Simulation summary

| formula | space group | case | functional | remark | result | experiment |
|---|---|---|---|---|---|---|
| Na2FeCoF6 | #12 | neutral Na-site vacancy, supercell size: 30 atoms | PW91 | - | calculated maximum gap around the Fermi energy 0.320 eV; calculated HOMO-LUMO energy gap ΔEHL 0.000 eV | - |
| orthorhombic zinc silicon nitride | #33 | Si-site Bi, 1/8 substitution | DFT (PBE) | - | cell length a 5.409 Å; b lattice parameter 6.378 Å; c lattice constant 5.159 Å; ⟨dNN⟩ (dopant site, 4-fold coordination) 2.187 Å; change in average atomic volume 5.438 % | - |
| Cd3Zn3TeS2Se3 (10-10) | #157 | 12.6 Å thin film | DFT (LDA) | - | electron affinity χ 4.28 eV | - |
| IrCu (11-20) | #166 | 4.0 Å thin film | DFT (r2SCAN) | - | surface energy 2.48 J/m2 | - |
| Mg5HgSTeSe4 | #8 | - | DFT (PBE) | doubtful: it includes the strain energy of another functional's geometry | formation enthalpy -1.03 eV atom⁻¹ | - |
| zinc selenide (110) | - | 10.1 Å thin film | DFT (LDA) | - | electron affinity χ 4.37 eV | electron affinity = 4.12 eV ((110) face, photoemission ionisation energy minus band gap) |
| AlB2-type hafnium diboride | - | neutral H interstitial, Hf-rich environment, 24 atoms per supercell | MACE-MPA-0 (machine-learned potential) | - | formation energy E_f 0.93 eV | - |
| Mg3ZnGe4Te12 | Pm | - | DFT (PBE) | doubtful: it includes the strain energy of another functional's geometry | formation enthalpy -0.22 eV atom⁻¹ | - |
| silver(II,III) oxide (010) | #14 | 4.6 Å thin film | DFT (LDA) | - | N(E) within ~0.2 eV of EF 0.924 states/eV per atom | - |
| BiAsF10 | P4/m | - | PBE+D3 | - | calculated E_gap 2.15 eV | - |
| orthorhombic cesium lead bromide | #62 | - | DFT (PBE) | - | calculated Eg^dir 2.999 eV | - |
| IrPd | #166 | - | DFT (PBE) | - | N(E) within ~0.2 eV of EF 1.310 states/eV per atom; mean Fermi speed 3.817 10⁵ m/s | - |
| Ti2HfCN2 | #156 | - | DFT (r2SCAN) | - | N(E) within ~0.4 eV of EF 0.340 states/eV per atom | - |
| delta′-niobium nitride (11-20) | - | 5.9 Å thin film | DFT (PBEsol) | - | N(E) within ~0.2 eV of EF 0.697 states/eV per atom | - |
| hcp Al | P63/mmc | (10-10) surface, 4.9 Å film | DFT (PBEsol) | - | work function φ 4.37 eV | Al (phase not stated): work function = 4.3 eV (typical, very clean surface) |
| TaNbCo6 | #225 | Ta-site Zr, 1/4 substitution | r2SCAN+rVV10 | doubtful: it includes the strain energy of another functional's geometry | substitution energy E_sub 0.34 eV | - |
| tetragonal hafnium oxide (100) | - | 3.6 Å thin film | DFT (PBE) | - | electron affinity χ 2.14 eV | HfO2 (phase not stated): electron affinity = 2.5 eV |
| Rb3Bi (0001) | #194 | 17.4 Å thin film | DFT (PBE) | - | N(E) within ~0.2 eV of EF 0.130 states/eV per atom | - |
| Ti3V2Ge3 | #193 | vanadium-site W, 1/8 substitution | LAK | - | N(E) within ~0.4 eV of EF 0.652 states/eV per atom | - |
| CsTlP2S6 (100) | #44 | 10.6 Å thin film | DFT (PBE) | doubtful: it includes the strain energy of another functional's geometry | surface energy 0.09 J/m2 | - |
| titanium aluminum carbide 312 | #194 | Ti-site Zr (3-fold site), 1/24 substitution | r2SCAN+rVV10 | - | N(E) within ~0.4 eV of EF 0.295 states/eV per atom | - |
| TiSi4C5 | #160 | C-site N (site 4 of 5), with 6.67% nitrogen | DFT (PBEsol) | doubtful | net spin magnetic moment per cell 1.001 Bohr magnetons; maximum spin magnetic moment on a single atom 0.206 Bohr magnetons | - |
| VPtNi (110) | #44 | 4.3 Å thin film | DFT (PBE) | - | N(E) within ~0.2 eV of EF 0.875 states/eV per atom | - |
| Ti4Pt4Ge3Si | #38 | neutral Ti-site vacancy (site 1 of 3), 24-atom cell, μi = μi(pure element) | DFT (PBEsol) | - | formation energy E_f 4.46 eV | - |